First-principles data

| Compound | Symmetry | System | observed | Functional | Remark | Result |
|---|---|---|---|---|---|---|
| GaN | P6̄m2, no. 187 | - | GaN (P63mc): shear modulus 118 GPa, Young's modulus 295 GPa (nanoindentation) | rev-vdW-DF2 | - | Voigt–Reuss–Hill shear modulus 43.59 GPa; polycrystalline Young's modulus (Hill) 112.2 GPa; elastic stiffness constant C11 397.8 GPa; elastic stiffness constant C12 210.5 GPa; elastic stiffness constant C13 19.20 GPa |
| ScTaO₄ | I4₁/a, no. 88 | +1.12% shear deformation between [110] and [001] | - | PBE | doubtful: the result may have an error that comes from the set-up or the analysis | electron effective mass m* 1.74 m_0 |
| PbZnO₂ | P4mm, no. 99 | uniaxial strain ∥ [110]: -1.2% | - | HSE06@PBE | - | calculated minimum direct energy gap 3.086 eV |
| CsCl-type HfPt | - | - | - | PW91 | - | D(E) averaged from about 0.2 eV below to about 0.2 eV above E_F 0.803 states/eV per atom; ⟨v_F⟩ 6.268 10⁵ m/s |
| CsKMgSe₂ | P4̄m2, no. 115 | - | - | r2SCAN | - | V/N 34.2 Å3/atom |
| BaSrTi2O6 | P4/mmm | P4/mmm order with 33% unlike pairs | - | revPBE | doubtful: it includes the strain energy of another functional's geometry | total energy with respect to the Fm3̄m-ordered phase -6.583 meV per atom |
| TiGePTe₂ | - | 2D slab, isotropic in-plane strain of +2% | - | PBEsol+SOC | - | D(E) averaged from about 0.2 eV below to about 0.2 eV above E_F 0.440 states/eV per atom |
| ordered Ge₀.₅Si₀.₅O₂ | Pmn2₁, no. 31 | (001) in-plane biaxial strain of +0.8% | - | rigid-ion Morse (force field) | - | strain-induced change in total energy 1.947 meV per atom; average in-plane stress (σ_xx + σ_yy)/2 (tensile > 0) 4.411 GPa |
| Li₂GeO₃ | Cmc2₁, no. 36 | - | optical gap 6.0 eV | LDA | - | calculated minimum direct energy gap 3.768 eV |
| ordered MgSn₀.₅Si₀.₅N₂ | I4̄, no. 82 | (001) in-plane biaxial strain of +1.5% | - | PBEsol | - | strain-induced change in total energy 2.149 meV per atom; average in-plane stress (σ_xx + σ_yy)/2 (tensile > 0) 1.941 GPa |
| RuPt | R-3m | +1% biaxial strain in the (0001) plane, other dimensions held | - | PET-MAD-S 1.6 (machine-learned potential) | without LO-TO splitting | top zone-centre optical mode 216 cm⁻¹ |
| Na₂HgF₄ | I4/mmm, no. 139 | at p = 2 GPa | - | PBE+D4 | - | calculated E_gap 1.57 eV |
| Ge₃Si₃P₄As₂ | - | 2D slab, isotropic in-plane strain of +2% | - | HSE06@PBE | doubtful | ionisation energy 5.94 eV |
| Cs₂CuBiF₆ | P4/mmm, no. 123 | - | - | r2SCAN+D3(BJ) | - | calculated minimum direct energy gap 0.353 eV |
| NiAs-type MoN | P6₃/mmc, no. 194 | at p = 2.5 GPa | - | PET-OMat-S (machine-learned potential) | - | lowest zone-centre optic mode frequency (negative when imaginary) 157.9 cm⁻¹ |
| ordered K₁.₅Na₀.₅TeO₃ | P3̄, no. 147 | (0001) in-plane biaxial strain of -3.6% | - | r2SCAN+D4 | - | electron effective mass m* 1.16 m_0 |
| YPd2B2C | I4/mmm | - | - | AM05 | - | formation energy -0.53 eV atom⁻¹ |
| ordered ZnSe₀.₅Te₀.₅ | P4̄m2, no. 115 | - | - | PBE+D4 | - | V/N 25.4 Å3/atom |
| AuSbH₄ | Cmmm, no. 65 | at p = 4.5 GPa | - | r2SCAN+D3(BJ) | doubtful: the k-mesh, or the interpolation on it, may be too coarse | D(E) averaged from about 0.2 eV below to about 0.2 eV above E_F 0.179 states/eV per atom |
| TiSiO4 | Cmmm | - | - | PBE+U | - | lowest zone-centre optic mode frequency (negative when imaginary) 167.5 cm⁻¹ |
| CdMnSSe | P3m1 | spins alternating (10-10) planes | - | PBE | - | largest single-site spin moment (m_max) 4.179 Bohr magnetons; energy relative to the FM-initialized state -124.5 meV per Mn atom |
| In2BAlN4 | I-4 | -2% biaxial strain in the (001) plane | - | PET-MAD-S 1.6 (machine-learned potential) | - | strain-induced change in total energy 7.317 meV per atom; average in-plane stress (σ_xx + σ_yy)/2 (tensile > 0) -5.419 GPa |
| B20 CoGe | P213 | at 20 GPa | - | r2SCAN | without LO-TO splitting | top zone-centre optical mode 346 cm⁻¹ |
| Ta₃CN₂ | Amm2, no. 38 | - | - | PBE | - | D(E) averaged from about 0.2 eV below to about 0.2 eV above E_F 0.222 states/eV per atom |